In experiments on unstrained MnSO4 (Cmcm), the volume is 12.09 Å³/atom (diffraction). GGA-PBE predicts that MnSO4 (space group Cmcm) (-0.75% biaxial strain in the (100) plane) has a mean atomic volume of 12.4 Å3/atom.
GGA-PBE gives PdCdSi (space group Fmmm) a density of electronic states g(E) within roughly 0.2 eV on either side of the Fermi level of 0.335 states/eV per atom.
GGA-PBEsol predicts that IrNiSi<sub>4</sub> (space group R-3m) (under an applied pressure of 2.5 GPa) has a mean atomic volume of 14.0 Å3/atom.
Experiment gives GaAlO3 (alloy, R-3c) a band gap of 6.45 eV (film, XPS energy-loss onset). PBE+D3(BJ) gives GaAlO3 (space group Cm) (at 1.5 GPa) a computed energy gap of 3.35 eV.
DFT-LDA predicts that GaIn<sub>2</sub>As<sub>3</sub> (space group Cmcm) (under an applied pressure of 6 GPa) has a density of electronic states g(E) within roughly 0.4 eV on either side of the Fermi level of 0.487 states/eV per atom.
Experimentally, unstrained Na2MoO4 (Fd-3m) has an optical gap of 4.57 eV (absorption edge from [F(R)hv]^2 plot, UV-Vis diffuse reflectance). GGA-PBEsol gives Na2MoO4 (space group Fd-3m) (+1% uniaxial strain along [001]) a computed direct band gap of 4.452 eV.
AM05 gives Co<sub>2</sub>NiCu (space group I4/mmm) a net magnetization of 0.95 μB per atom.
MACE-MPA-0 (machine-learned potential) predicts that In<sub>5</sub>AlN<sub>5</sub>P (space group P3m1) (remark: without LO-TO splitting) has a maximum zone-center phonon frequency (no LO-TO splitting) of 685 cm^-1.
GGA-PBE predicts that InGaSe2 (space group I222) (remark: doubtful: the gap is so narrow that the bands may be crossed or inverted) has a computed energy gap of 0.09 eV.
GGA-PBEsol gives ordered Ti<sub>0.5</sub>Hf<sub>0.5</sub> (space group Pmm2) (uniaxial strain ε = -1% along [100]) a density of electronic states g(E) within roughly 0.2 eV on either side of the Fermi level of 0.880 states/eV per atom, a strain energy of 1.416 meV/atom and an axial stress under uniaxial loading (tensile positive) of -2.224 GPa.
GGA-PBEsol predicts that InGa3Al2Sb6 (space group P3m1) has a lattice constant a of 4.378 Å, a cell parameter along the c axis of 21.46 Å, a ρ of 5.167 g cm⁻³ and a ⟨d<sub>NN</sub>⟩ of 2.663 Å.
GGA-PBEsol predicts that BaCl2 (space group P-62m) (-2% uniaxial strain along [0001]) has a min. optical phonon freq. at Γ (imag. as negative) of 47.88 cm^-1 and an average ε<sub>∞</sub> of 3.413.
GGA-PBE predicts that Co4InP (space group P-6m2) has a ρ of 8.590 g cm⁻³, a ⟨d<sub>NN</sub>⟩ of 2.383 Å, a lattice constant a of 4.107 Å, a cell parameter along the c axis of 5.048 Å and an average nearest-neighbor distance at the 11-coordinate In site of 2.586 Å.
GGA-PBE gives ordered PbSe<sub>0.25</sub>Te<sub>0.75</sub> (space group R-3m) (+3% strain along the [11-20] axis, no transverse cell relaxation) a strain energy of 6.341 meV/atom and an axial stress under uniaxial loading (tensile positive) of 1.961 GPa.
GGA-PBEsol predicts that NiCu<sub>2</sub>Al<sub>2</sub> (space group R3m) (cell parameters taken from AgCu<sub>2</sub>Al<sub>2</sub>) has a bulk resistivity × MFP, c direction of 12.86 10⁻¹⁶ Ω m².
HSE06@PBE gives AgGaSeTe (space group Cc) ((001) in-plane biaxial strain of -2.4%) a computed energy gap of 1.20 eV.